As measured, Pb3Bi2S6 (Cmcm) has a volume of 25.89 Å³/atom (diffraction). At the r2SCAN0 level, lillianite Pb3Bi2S6 (remark: it relaxed far from the starting structure) shows an average volume per atom of 26.1 Å³ per atom. Experimentally, BeSe (F-43m) has a smallest direct gap of 5.5 eV (zincblende, direct gap at zone centre). According to HLE17, zinc-blende BeSe (on the r2SCAN structure) has a calculated lowest direct bandgap of 5.20 eV. In the lab, Sn (Fd-3m) shows a zone-centre TO phonon of 6 THz (α (diamond type)) and a zone-centre LO phonon of 200 cm⁻¹ (298 K, semiconducting form). At the PET-MAD, harmonic, on a structure that the potential relaxed and DFT didn't level, alpha-Sn (Fd-3m, cubic) shows a frequency of the q = 0 transverse optical mode of 180 cm^-1 and a long-wavelength LO phonon frequency ωLO of 180 cm^-1. According to r2SCAN+D4, chalcopyrite AgAlS2 has a ΔHf of -0.91 eV per atom. According to vdW-DF2, antiperovskite MgNi3C has a ΔHf of -0.08 eV per atom. In experiments on PbB4O7 (Pmn21), the formation enthalpy is -683 kcal/mol, or -2.47 eV/atom (polycrystal, 298 K, solution calorimetry). At the GGA-PBEsol level, PbB4O7 (Pmn21, orthorhombic) shows a ΔHf of -2.34 eV per atom. Measurements on Cs2TlAgBr6 (Fm-3m) find a = 11.08 Å. At the r2SCAN meta-GGA level, double perovskite Cs2TlAgBr6 shows a unit cell dimension a of 11.155 angstrom. In the lab, Yb2CdS4 (Fd-3m) shows a = 11.055 Å (experimental value from ICSD). At the r2SCAN0 level, Yb2CdS4 (Fd-3m, cubic) shows a unit cell dimension a of 11.093 angstrom. Measurements on SnSe2 (P-3m1) find a = 3.81, c = 6.14 Å (single crystal). According to DFT-LDA, CdI2-type SnSe2 has a unit cell dimension a of 3.801 angstrom and a unit-cell edge length c of 5.889 angstrom. As measured, NiCl2 (R-3m) has a = 3.478, c = 17.41 Å. At the HSEsol level, CdCl2-type NiCl2 shows a unit cell dimension a of 3.439 angstrom and a unit-cell edge length c of 18.574 angstrom. Experimentally, MnWO4 (P2/c) has a bulk modulus of 131 GPa (single crystal, high-pressure single-crystal diffraction of Macavei and Schulz). According to LAK, under hydrostatic pressure, hübnerite (MnWO4) has a bulk modulus of 135 GPa. Measurements on LuB2 (P6/mmm) find a volume of 11.26 Å³/atom (diffraction). According to GGA-PBE, AlB2-type LuB2 has an average volume per atom of 11.2 Å³ per atom. According to r2SCAN0, XA-type Fe2CoSi has a ΔHf of -0.21 eV per atom. Experiment gives LiI (Fm-3m) a C44 of 13.5 GPa (single crystal, 298 K). According to vdW-DF3-opt2, LiI (Fm-3m) has an elastic modulus C33 of 41.8 GPa, an elastic modulus C44 of 15.9 GPa and an elastic modulus C66 of 15.9 GPa. In experiments on CsCl (Pm-3m), the longitudinal speed of sound is 2.82 km/s (CsCl type, 286 K, Hill average from single-crystal constants, ultrasonic pulse), the transverse speed of sound is 1.586 km/s (CsCl type, 298 K, Hill average from single-crystal constants, ultrasonic pulse) and the Debye temperature is 175 K (from measurements near half the Debye temperature). According to revPBE+D3, alpha-CsCl has a longitudinal sound speed of 2.55 km/s, a transverse sound velocity vt of 1.47 km/s and a ΘD of 144 K. In the lab, HgTe (F-43m) shows a volume of 33.50 Å³/atom (diffraction). According to r2SCAN+rVV10, HgTe (F-43m, cubic) has an average volume per atom of 34.7 Å³ per atom. In experiments on LiNbO3 (R3c), the static permittivity is 28 (single crystal, along polar axis). According to r2SCANh, ferroelectric LiNbO3 (R3c) has a static relative permittivity of 33.8. Experimentally, CoNb2O6 (Pbcn) has a volume of 11.32 Å³/atom (diffraction). At the B3LYP level, CoNb2O6 (Pbcn, orthorhombic) shows an average volume per atom of 11.7 Å³ per atom. Experimentally, Mg(OH)2 (P-3m1) has a formation enthalpy of -925 kJ/mol, or -1.92 eV/atom (trigonal). At the RPA level, brucite Mg(OH)2 (P-3m1, trigonal) (on the r2SCAN+rVV10 structure) shows a ΔHf of -1.90 eV per atom. In the lab, Tl2SnS3 (C2/m) shows a band gap of 1.44 eV (monoclinic). According to PBE0, Tl2SnS3 (C2/m, monoclinic) (on the r2SCAN+rVV10 structure) has a calculated bandgap energy of 2.04 eV. At the GGA-PBEsol level, SrFe2As2 (I4/mmm) (remark: the same as without the splitting, since it is a metal in PBEsol) shows a frequency of the highest optical mode at Γ with LO–TO splitting of 328 cm^-1. At the HSE06+D3 level, full-Heusler Ru2TiGe shows an average volume per atom of 13.1 Å³ per atom. In the lab, In4Se3 (Pnnm) shows a band gap of 0.65 eV (approximate). According to AM05, In4Se3 (Pnnm, orthorhombic) has a calculated bandgap energy of 0.08 eV. When ZrSiS (P4/nmm) is measured, the highest zone-centre phonon is 347 cm⁻¹ (tetragonal PbFCl-type, single crystal, 300 K, Raman spectroscopy). At the r2SCAN, harmonic level, ZrSiS (P4/nmm, tetragonal) (remark: without LO-TO splitting) shows a highest phonon wavenumber at q = 0 (without LO–TO splitting) of 345 cm^-1.